Simulation summary

1. CaPdF$_{4}$ (I4/mcm, no. 140), temperature: 300: Boltzmann equation in PET-MAD, on a structure that the potential relaxed and DFT didn't average phonon thermal conductivity at 300 K from Boltzmann transport with an ML potential 5.55 W/m-K, BTE-calculated κ$_{latt}$ in the direction of easiest heat flow at 300 K (ML interatomic potential) 6.19 W/m-K, smallest principal value of the MLIP-based BTE lattice thermal conductivity tensor at 300 K 5.23 W/m-K, κ$_{ph}$ anisotropy ratio (max/min, 300 K, MLFF + BTE) 1.18, κ$_{L}$,avg (300 K, isotopically pure, BTE, MLIP) 5.58 W/m-K, mean frequency-normalised phonon linewidth at 300 K from MLIP-based Boltzmann transport 2.5 %
2. Mg$_{5}$SiSb$_{2}$ (R$\bar{3}$m, no. 166): r²SCAN+rVV10 ΔH$_{f}$ -0.38 eV per atom
3. NaNdS2 (R-3m): HSE06 (remark: 4f levels left out) calculated band gap 3.06 eV
4. LiPd$_{3}$H$_{2}$ (Cmmm, no. 65): r2SCAN density 8.55 g/cm3, formation energy with respect to competing phases -8 meV atom⁻¹, atomisation energy per atom 3.37 eV per atom, total DOS at the Fermi energy 0.24 per eV per atom
5. NbIrB (Pnma, no. 62): PBE density 12.92 g/cm3, formation energy with respect to competing phases 121 meV atom⁻¹, atomisation energy per atom 7.45 eV per atom, total DOS at the Fermi energy 0.58 per eV per atom
6. LiAl$_{2}$Te$_{4}$ (R$\bar{3}$m, no. 166): the learned potential PET-MAD, at its own relaxed structure and not DFT's mean atomic volume of the MLFF-optimized structure 30.66 A^3/atom, E$_{f}$ (MLIP energies, MLIP-relaxed geometries) -0.583 eV per atom, formation energy with respect to competing phases, with relaxations and energies from the same ML interatomic potential 125 meV atom⁻¹
7. AgMgCl$_{3}$ (R$\bar{3}$, no. 148): vdW-DF3-opt2 net magnetization 0.00 Bohr magnetons per atom
8. CaTiSiO$_{5}$ (C2/c, no. 15): G0W0 with the Bethe-Salpeter equation (from r²SCAN) energy of the lowest-lying direct excitonic state at the G₀W₀+BSE level 4.35 eV, calculated exciton binding energy included in the optical gap 1.11 eV
9. InSb$_{2}$Se$_{4}$Br (R3m, no. 160): r²SCAN+rVV10 V/N 27.6 A^3/atom; vs expt.: InSb2Se4Br (C2/m): volume = 27.35 Å³/atom (293 K, diffraction)
10. Ag$_{2}$W$_{2}$O$_{7}$ (P$\bar{1}$, no. 2): r2SCAN calculated E$_{P}$ at the smallest direct gap 0.00 eV
11. IrSbAs (P21/c), start: r²SCAN: G0W0@r²SCAN minimum direct G0W0 band gap (r2SCAN starting point) 1.39 eV, minimum direct gap minus fundamental gap from G0W0 on top of r2SCAN 0.08 eV
12. PdBi$_{2}$ (Fm$\bar{3}$m, no. 225): r2SCAN electrical resistivity due to phonon scattering at 300 K in the direction of highest conductivity, calculated with r²SCAN 11.47 μΩ·cm, ratio of the largest to the smallest principal resistivity calculated with r2SCAN 1, phonon-limited resistivity at 77 K from the Ziman formula (r2SCAN) 2.51 μΩ·cm, phonon-limited temperature coefficient of resistivity α (r2SCAN, 300 K) 0.34 % per K, electron mean free time in the Drude model at 300 K 12.7 fs, intraband plasma energy at the r2SCAN level 5.80 eV